{"compound": "monoclinic Ga₂ScCu₃O₆", "space_group": "C2/m", "method": "DFT (LDA)", "remark": "doubtful: it includes the strain energy of another functional's geometry", "ΔH_f [eV/atom]": -1.91}
{"compound": "low cristobalite (SiO₂)", "method": "rigid-ion Morse (force field)", "Voigt–Reuss–Hill shear modulus [GPa]": 39.02, "Young's modulus E in the Hill approximation [GPa]": 66.79, "elastic stiffness coefficient c11 [GPa]": 61.54, "elastic stiffness coefficient c12 [GPa]": 8.67, "elastic stiffness coefficient c13 [GPa]": -4.76, "elastic stiffness coefficient c33 [GPa]": 40.92, "experiment": "shear modulus 39.1 GPa (α-cristobalite, 298 K, Voigt-Reuss-Hill average), Young's modulus 65 GPa (low cristobalite, 296 K), C11 59.4 GPa (single crystal, Brillouin scattering), C12 3.8 GPa (single crystal, Brillouin scattering), C13 -4.4 GPa (Brillouin scattering), C33 42.4 GPa (single crystal, Brillouin scattering)"}
{"compound": "rock-salt LiCl", "space_group": "Fm3̄m", "system": "+1.5% (110) biaxial strain", "method": "DFT (LDA)", "strain energy [meV/atom]": 1.899, "average in-plane stress (tensile positive) [GPa]": 1.280}
{"compound": "tetragonal AlRhRuNb", "space_group": "P4mm", "method": "DFT (r2SCAN)", "DOS within ~0.2 eV of E_F [states/eV per atom]": 0.602, "avg. Fermi velocity v_F [10⁵ m/s]": 4.303}
{"compound": "antifluorite Li₂Se", "method": "DFT (LDA)", "mean atomic volume [Å^3/atom]": 16.9, "experiment": "volume 18.05 Å³/atom (diffraction)"}
{"compound": "wurtzite AlN", "space_group": "P63mc", "system": "+0.5% biaxial strain in the (0001) plane", "method": "PBEsol on HSE06 bands+SOC", "directionally averaged electron mobility at room temperature [cm2/V·s]": 780.7, "average electron mobility in the strained plane at room temperature [cm2/V·s]": 911.2, "out-of-plane electron mobility at room temperature under in-plane strain [cm2/V·s]": 519.7, "Tr(μ_h)/3 at room temperature [cm2/V·s]": 73.45, "mean mobility of holes parallel to the strained plane at room temperature [cm2/V·s]": 29.57, "p-type carrier mobility at room temperature, perpendicular to the plane of applied strain [cm2/V·s]": 161.2, "experiment": "unstrained AlN (P63mc): electron mobility 426 cm²/(V s); unstrained AlN (wurtzite, P63mc): hole mobility 14 cm²/(V s) (300 K, intrinsic)"}
{"compound": "B2 AlRu", "space_group": "Pm3̄m", "method": "DFT-PBEsol", "length of lattice vector a [Å]": 2.976, "mass per unit volume [g/cm3]": 8.069, "avg. NN distance r_NN [Å]": 2.577, "experiment": "a = 2.992 Å (quoted from Fleischer et al.), density 7.87 g/cm³ (CsCl type (B2), theoretical density)"}
{"compound": "hexagonal InSc₂", "space_group": "P6₃/mmc", "method": "DFT (r2SCAN)", "lowest optical-branch frequency at the BZ center (negative for an imaginary mode) [cm⁻¹]": 72.24, "e-ph resistivity at room temperature (I ∥ ab) [μΩ·cm]": 96.66, "c-axis electron-phonon resistivity at room temperature [μΩ·cm]": 38.77, "electron-phonon coupling strength λ": 0.394, "conduction-electron mean free path at room temperature [nm]": 2.677}
{"compound": "tetragonal Hf₂Si", "space_group": "I4/mcm", "method": "DFT (LDA)", "DOS within ~0.2 eV of E_F [states/eV per atom]": 0.420}
{"compound": "AlB2-type TaB₂", "system": "4 GPa", "method": "DFT-PBEsol", "change in cell volume [%]": -1.221}
{"compound": "CaSn2Sb2", "space_group": "P-3m1", "method": "PET-OMat-S (machine-learned potential)", "ΔH_f [eV/atom]": -0.26}
{"compound": "tetragonal HgCdS₂", "space_group": "P4̄m2", "method": "DFT-PBEsol", "remark": "doubtful", "directionally averaged linear coefficient of thermal expansion (CTE) at room temperature [ppm/°C]": 3.093}
{"compound": "SrAlSiH", "space_group": "P3m1", "system": "-0.75% biaxial strain in the (0001) plane", "method": "DFT-PBE", "strain energy [meV/atom]": 1.156, "average in-plane stress (tensile positive) [GPa]": -1.302}
{"compound": "tetragonal Al₅PtTa₂", "space_group": "P4/mmm", "method": "DFT-PBEsol", "elastic stiffness coefficient c33 [GPa]": 224.8, "elastic stiffness coefficient c44 [GPa]": 56.87, "Voigt-Reuss-Hill Poisson ratio ν_VRH": 0.319, "polycrystalline longitudinal sound velocity [km/s]": 5.082, "transverse elastic wave velocity in the polycrystal [km/s]": 2.623, "Debye characteristic temperature from elastic data [K]": 348.9}
{"compound": "cubic Rb₂Se", "method": "DFT-PBEsol", "length of lattice vector a [Å]": 7.948, "mass per unit volume [g/cm3]": 3.306, "avg. NN distance r_NN [Å]": 3.442, "minimum first-shell distance around Rb [Å]": 3.442, "longest Rb–X distance (X = first-shell neighbor) [Å]": 3.442, "experiment": "a = 8.01 Å (quoted from the D'Ans-Lax handbook), density 3.22 g/cm³"}
{"compound": "cubic YLa₃N", "space_group": "Pm3̄m", "method": "DFT (r2SCAN)", "Voigt-Reuss-Hill Poisson ratio ν_VRH": 0.271, "polycrystalline longitudinal sound velocity [km/s]": 3.892, "transverse elastic wave velocity in the polycrystal [km/s]": 2.181, "Debye characteristic temperature from elastic data [K]": 235.8}